| Compound | Symmetry | Case | Functional | Remark | Highest phonon wavenumber at q = 0 (without LO–TO splitting) [cm-1] | experiment |
|---|---|---|---|---|---|---|
| trigonal Hg6S5Se | P31m, No. 157 | - | r²SCAN | without LO-TO splitting | 276 | - |
| PdAl2 | Fm-3m | +3.6% biaxial strain in the (001) plane | HSE06 | without LO-TO splitting | 311 | - |
| CaSc2TiO6 | R-3 | on the lattice of CaSc2HfO6 | PBEsol | without LO-TO splitting | 592 | - |
| K2SrSnTe4 | I-42m | - | HSE12s | without LO-TO splitting | 187 | - |
| triclinic WSeCl4 | P-1, No. 2 | lattice parameters set to WSCl4 values | PET-OMAD-S+D3(BJ) (machine-learned potential) | without LO-TO splitting | 388 | - |
| CoPdGe4 | R-3m | -2% biaxial strain in the (0001) plane | PBEsol | without LO-TO splitting | 240 | - |
| monoclinic CZSiS (Cu2ZnSiS4) | Pc, No. 7 | uniaxially strained by -1% along [100] | PBEsol | without LO-TO splitting | 509 | - |
| monoclinic HgGe2ZnTe4 | C2/m, No. 12 | - | r²SCAN | without LO-TO splitting | 155 | - |
| cubic CrAg3S4 | P-43m, No. 215 | lattice parameters set to CrAg3Se4 values | HSE06 | doubtful; without LO-TO splitting | 394 | - |
| orthorhombic Al3B2P5 | Imm2, No. 44 | - | PBEsol | without LO-TO splitting | 680 | - |
| monoclinic Sr2SnO2SeS | Cm, No. 8 | +1% (100) biaxial strain | PBEsol | without LO-TO splitting | 575 | - |
| cubic elemental silicon (Si) | Ia-3, No. 206 | at 6 GPa | r²SCAN | doubtful: differences from other cells or methods may come from unequal k-meshes, smearings or other settings; without LO-TO splitting | 493 | Si (Fd-3m) at ambient pressure: highest zone-centre phonon = 520 cm⁻¹ (Raman scattering) |
| tetragonal Ca2La4Hf2ON | I4/mmm, No. 139 | - | PET-OMat-S (machine-learned potential) | without LO-TO splitting | 406 | - |
| Ga5PN3Sb | Imm2 | - | PET-OMat-S (machine-learned potential) | doubtful: it relaxed to a cell whose proportions differ from the given one's by over 8%; without LO-TO splitting | 535 | - |
| orthorhombic CrNiIrPt | Pmmm, No. 47 | - | r²SCAN | without LO-TO splitting | 241 | - |
| trigonal Cd4Zn4S7Se | P3m1, No. 156 | - | PBEsol | without LO-TO splitting | 336 | - |
| cubic NaAg3TiS4 | P-43m, No. 215 | - | PBEsol | without LO-TO splitting | 389 | - |
| rhombohedral sulphur | - | at 0.5 GPa | r2SCAN+D3(BJ) | without LO-TO splitting | 473 | S (R-3) at ambient pressure: highest zone-centre phonon = 471 cm⁻¹ (183 K, Raman) |
| orthorhombic Y2Au2Sn | Immm, No. 71 | - | PBEsol | without LO-TO splitting | 173 | - |
| hexagonal KBeAs | P-6m2, No. 187 | - | MACE-MPA-0 (machine-learned potential) | without LO-TO splitting | 499 | - |
| ZrTa3B4 | Pmm2 | - | PET-OMat-S (machine-learned potential) | without LO-TO splitting | 653 | - |
| rhombohedral Hf2SnS3Se3 | R3, No. 146 | lattice parameters set to Hf2TiS3Se3 values | rVV10 | without LO-TO splitting | 318 | - |
| tetragonal VIr2Zn | P4/mmm, No. 123 | at 8 GPa | r²SCAN | without LO-TO splitting | 314 | - |
| rhombohedral MgCu2Te2 | R-3m, No. 166 | - | PET-OMAD-S (machine-learned potential) | without LO-TO splitting | 275 | - |
| orthorhombic Li2AgF3 | Immm, No. 71 | - | PBEsol | without LO-TO splitting | 429 | - |
| monoclinic HgPb2Cl4 | C2/m, No. 12 | lattice parameters set to HgPb2Br4 values | rev-vdW-DF2 | without LO-TO splitting | 179 | - |
| Ba2Zn4AlGaCd2 | Amm2 | - | PET-MAD-S 1.6 (machine-learned potential) | without LO-TO splitting | 229 | - |
| double perovskite Ba2MgTeO6 | - | - | PET-OMat-S (machine-learned potential) | without LO-TO splitting | 677 | highest zone-centre phonon = 724 cm⁻¹ (powder, Raman) |
| tetragonal KMg4As3 | P4/mmm, No. 123 | - | PET-MAD-S 1.6+D3(BJ) (machine-learned potential) | without LO-TO splitting | 320 | - |
| trigonal SnPb3CGe3 | P3m1, No. 156 | - | HSE06 | without LO-TO splitting | 477 | - |
| trigonal NbMoSe3Te | P3m1, No. 156 | - | r2SCAN+D3(BJ) | without LO-TO splitting | 310 | - |
| tetragonal Mo2RhCu | P4/mmm, No. 123 | - | PET-OMAD-S (machine-learned potential) | without LO-TO splitting | 224 | - |